| Compound | Symmetry | System | Theory | Remark | Result | experiment |
|---|---|---|---|---|---|---|
| trigonal ordered MoSe$_{1.5}$Te$_{0.5}$ | P3m1 | - | DFT (LDA) | - | volume 20.9 Å³ per atom | - |
| In2GaAlN4 | Cm | - | revPBE | doubtful: it includes the strain energy of another functional's geometry | formation energy -0.19 eV per atom | - |
| monoclinic Y$_2$GeSiO$_7$ | Cm | under biaxial strain of +1% in the (001) plane | MACE-MPA-0 (machine-learned potential) | - | volume 14.1 Å³ per atom | - |
| tetragonal Mn$_2$CoNi | P4/mmm | - | DFT-PBEsol | - | density of states within about 0.2 eV of the Fermi level 0.861 states/eV per atom; mean Fermi velocity 2.557 10⁵ m/s; spin polarisation near the Fermi level 40.51 %; largest spin moment on one atom 3.173 μB | - |
| hexagonal MoN | P6$_3$/mmc | under biaxial strain of -1% in the (0001) plane | DFT-PBE | - | strain normal to the (0001) plane 0.516 % | - |
| cubic Hg$_2$AuBi | F-43m | pressure: 6 GPa | r2SCAN+rVV10 | - | density of states within about 0.2 eV of the Fermi level 0.456 states/eV per atom; mean Fermi velocity 8.647 10⁵ m/s | - |
| Pb2SSe | P4/nmm | - | DFT-HSE06 | - | theoretical band gap 0.84 eV | PbS0.5Se0.5 (alloy, Fm-3m): band gap 0.33 eV (300 K) |
| α-Ga | - | under biaxial strain of +0.5% in the (100) plane | DFT-PBEsol | doubtful: the k-mesh, or the interpolation on it, may be too coarse | volume 19.5 Å³ per atom | unstrained Ga (Cmce): volume 19.59 Å³/atom (diffraction) |
| LuTaO4 | P-4m2 | - | DFT-PBE | - | hole mass (harmonic mean over directions) 1.422 m_e | - |
| 3R-CuInO$_2$ | - | under biaxial strain of -0.5% in the (10-10) plane | DFT-PBEsol | - | lowest optical phonon at the zone centre (negative if imaginary) 122.6 cm⁻¹ | - |
| tetragonal Ge$_2$InTaO$_6$ | P4/mmm | - | r2SCAN+rVV10 | - | mean electron effective mass 0.28 electron masses | - |
| IrWO5 | Amm2 | -2% uniaxial strain along [010] | DFT-r2SCAN | - | density of states within about 0.2 eV of the Fermi level 0.236 states/eV per atom; energy relative to the unstrained cell 7.163 meV/atom; uniaxial stress, positive in tension -8.732 GPa | - |
| tetragonal Ga$_3$As$_2$Sb | I-4m2 | constrained to the In$_3$As$_2$Sb lattice | PBE0 | doubtful: the run may have ended in a false, metastable or unconverged electronic or spin state | theoretical band gap 0.30 eV | - |
| orthorhombic CaMgS$_2$ | Imma | - | DFT (LDA) | - | theoretical band gap 2.13 eV | - |
| AlGaF6 | R-3 | +0.75% biaxial strain in the (0001) plane | DFT-PBE | - | energy relative to the unstrained cell -0.153 meV/atom; mean in-plane stress, positive in tension 0.408 GPa | - |
| orthorhombic AuSbSn$_2$O$_6$ | Pmm2 | - | MACE-MPA-0 (machine-learned potential) | - | lowest optical phonon at the zone centre (negative if imaginary) -191.2 cm⁻¹ | - |
| cubic CdZrO$_3$ | Pm-3m | - | DFT-r2SCAN | - | density of states within about 0.2 eV of the Fermi level 0.179 states/eV per atom | - |
| trigonal ordered Cd$_{0.5}$Zn$_{0.5}$S$_{0.5}$Se$_{0.5}$ | P3m1 | constrained to the HgZnSSe lattice | DFT-r2SCAN | - | lowest optical phonon at the zone centre (negative if imaginary) 49.95 cm⁻¹ | - |
| ordered InSe$_{0.5}$S$_{0.5}$ | - | 2D sheet | DFT-r2SCAN | doubtful | ionization potential 6.51 eV | - |
| InBC | P-6m2 | - | DFT-r2SCAN | - | volume 12.4 Å³ per atom | - |
| monoclinic LuNbO$_4$ | P2$_1$ | - | DFT-PBEsol | - | mean electron effective mass 1.70 electron masses | - |
| CuSe | P4/nmm | +1.6% biaxial strain in the (001) plane | PBE+D3 | - | density of states within about 0.2 eV of the Fermi level 0.737 states/eV per atom; energy relative to the unstrained cell 2.617 meV/atom; mean in-plane stress, positive in tension 1.240 GPa | - |
| 2H-SiC | - | from an initial WZ structure | PBE+D3 | - | formation energy -0.26 eV per atom | SiC (3C, F-43m): formation enthalpy -62.7 kJ/mol (298 K) |
| tetragonal TiNbCN | P4/mmm | - | DFT-PBEsol | - | lowest optical phonon at the zone centre (negative if imaginary) 235.4 cm⁻¹ | - |